Calculated properties

Compound; Space group; Case; experiment; Method; Remark; Result
Al2AsSb; R3m; -; -; PBEsol; -; average electron effective mass 0.08 m₀
BaPbSn2O6; Cm; -; -; PBEsol; doubtful: it relaxed to a cell whose proportions differ from the given one's by over 8%; average electron effective mass 0.23 m₀
MoSi2-type Cr2Al; -; +2% uniaxial strain along [110]; -; PBE; -; volume 13 Å³/atom
HfZrO4; P-4m2; -; -; PBE; -; calculated energy band gap 4.3 eV
La2Si2O7; P21/m; +1% biaxial strain in the (001) plane; -; PBEsol; -; static k value 11
VPt2Te6; C2/m; -; -; PBE+D3(BJ); -; net magnetization 0.2 Bohr magnetons per atom
δ3-MoN; -; +1% biaxial strain in the (0001) plane; unstrained MoN (P63mc): band gap = 0 eV (a metal, no gap); r2SCAN; -; calculated energy band gap 0.0 eV
AgInPCl; P-6m2; at 6 GPa; -; SCAN; -; "N(E) within ~0.2 eV of EF 0.410 states/eV per atom; average Fermi velocity 5.924 10⁵ m/s"
ordered Ta0.75Nb0.25C; Cmmm; -; -; LDA; doubtful: it includes the strain energy of another functional's geometry; relative energy vs. I4/mmm ordering -0.585 meV per atom
CsCl-type AgI; Pm-3m; -; -; PBE+D3(BJ); doubtful; N(E) within ~0.2 eV of EF 0.057 states/eV per atom
ScAl5WO12; P1; -; -; SevenNet-l3i5 (machine-learned potential); -; bulk modulus K 178 GPa
wurtzite Si0.5Ge0.5; -; -4.5% uniaxial strain along [11-20]; -; Tersoff (force field); -; minimum optical phonon frequency ω_min at the Γ point (imaginary modes negative) 126.2 cm⁻¹
Li3NbO4; Pnma; on the lattice of Li3VO4; -; LDA; doubtful; hole effective mass (harmonic mean over directions) 4.436 m₀
BaNiF4; Cmc21; +1.5% uniaxial strain along [100], other dimensions held; -; PBEsol; -; net magnetization 0.3 Bohr magnetons per atom
ordered MnCd0.5Zn0.5; P4/mmm; -; -; LDA (VWN); -; "N(E) within ~0.2 eV of EF 0.866 states/eV per atom; average Fermi velocity 3.108 10⁵ m/s; spin polarization near the Fermi level -65.72 %; largest on-site spin moment 3.130 μ_B"
brookite TiO2; Pbca; -; TiO2 (anatase, I41/amd): electron mass = 1 m_e (approximate); PBEsol; -; average electron effective mass 1.41 m₀
ordered Sn0.5Ge0.5Sb2Te4; R-3m; -; -; rVV10; -; calculated energy band gap 0.2 eV
ordered Cs0.5Rb1.5Se3; Cm; -1.5% biaxial strain in the (001) plane; -; MACE-MPA-0 (machine-learned potential); doubtful: it relaxed to a cell whose proportions differ from the given one's by over 8%; "E_strain 1.208 meV per atom; mean in-plane stress (negative in compression) -0.327 GPa"
ordered Mg0.25Zn0.75O; P-43m; -1.5% uniaxial strain along [001]; -; PET-MAD-S 1.6+D3(BJ) (machine-learned potential); -; volume 12 Å³/atom
TaTi2W4Al; P4/mmm; -; -; MACE-MPA-0 (machine-learned potential); -; minimum optical phonon frequency ω_min at the Γ point (imaginary modes negative) 45.61 cm⁻¹
Ag2AlSn; P-6m2; -; -; PBEsol; -; "density 7.378 g/cm³; a 4.122 Å; Ag-site bond length averaged over the 8 nearest neighbours 2.755 Å"
α-Si3N4; -; +4.5% shear strain between [1-100] and [0001]; -; BLYP; -; hole effective mass (harmonic mean over directions) 1.432 m₀
Al2NP; R3m; +1.5% biaxial strain in the (0001) plane; -; LDA; -; minimum optical phonon frequency ω_min at the Γ point (imaginary modes negative) 150.7 cm⁻¹
H2SeO4; P212121; +1% uniaxial strain along [010]; -; r2SCAN+rVV10; doubtful; hole effective mass (harmonic mean over directions) 4.384 m₀
Mo6PtSi; Pm-3; -; -; PET-OMAD-S (machine-learned potential); -; bulk modulus K 260 GPa
TlBiS2; R-3m; -; band gap = 0.4 eV; GW (G₀W₀@PBEsol); -; calculated energy band gap 0.8 eV
BaSnP2O8; C2/m; +2.4% uniaxial strain along [001]; unstrained BaSnP2O8 (C2/m): optical gap = 3.65 eV (UV absorption edge, UV-Vis absorption); PBE; -; calculated energy band gap 3.3 eV
Hf2TiO6; Immm; -; -; SevenNet-l3i5 (machine-learned potential); -; volume 10 Å³/atom
MgGeN2; P3m1; -0.75% biaxial strain in the (0001) plane; -; LDA; -; volume 12 Å³/atom
W2TaSi6; Fmmm; -; -; PBE+rVV10L; -; N(E) within ~0.2 eV of EF 0.264 states/eV per atom
ZnSiCl6; P-3; -; -; r2SCAN; -; volume 23 Å³/atom
ZrTiCrN3; P3m1; -; -; PBE; not the ground state; "N(E) within ~0.2 eV of EF 0.378 states/eV per atom; spin polarization near the Fermi level 2.62 %; largest on-site spin moment 2.312 μ_B"